Computed values

* KGeNbO5 (P21/c), (100) facet: r2SCAN ionization potential (IP) 7.76 eV
* Hg2GeTe4 (I-4): r2SCAN+rVV10 V/N 32.7 Å3/atom
* GaCo2Cu3O6 (R-3c), temperature: 300: Boltzmann equation in PET-MAD, on a structure that the potential relaxed and DFT didn't average κ_L at 300 K (MLIP, BTE) 36.65 W/m·K, lattice thermal conductivity along the most conductive direction at 300 K from the Boltzmann transport equation with a machine-learned potential 41.75 W/m·K, κ_L along the lowest-κ direction at 300 K (MLIP, BTE) 34.10 W/m·K, anisotropy factor κ_lat(max)/κ_lat(min) at T = 300 K from the BTE with MLIP force constants 1.22, average isotopically pure lattice thermal conductivity at 300 K (BTE, machine-learning potential) 37.55 W/m·K, phonon ⟨Γ/ω⟩ at 300 K (MLIP, BTE) 1.36 %
* TaTi5Hf5CoCa4O28 (P1): r2SCAN+rVV10 ΔH_f -3.46 eV atom⁻¹
* β-Y2Si2O7, temperature: 300: HSE06 HSE06 κ_ph(300 K) along the crystallographic c axis from the Peierls–Boltzmann equation 9.53 W/m·K; vs measured: thermal conductivity = 5.4 W/(m K) (295 K)
* C15 Mg2La: PBEsol K_0 38 GPa
* OsRu3Si4 (Im-3m): r2SCAN calculated energy gap 0.00 eV
* Ni3MgO4 (I4/mmm): r2SCAN+U maximum magnetic moment on an individual atom 1.67 μ_B, magnetization 0.00 T, energy of the lowest non-ferromagnetic order relative to the ferromagnetic state -106 meV per magnetic atom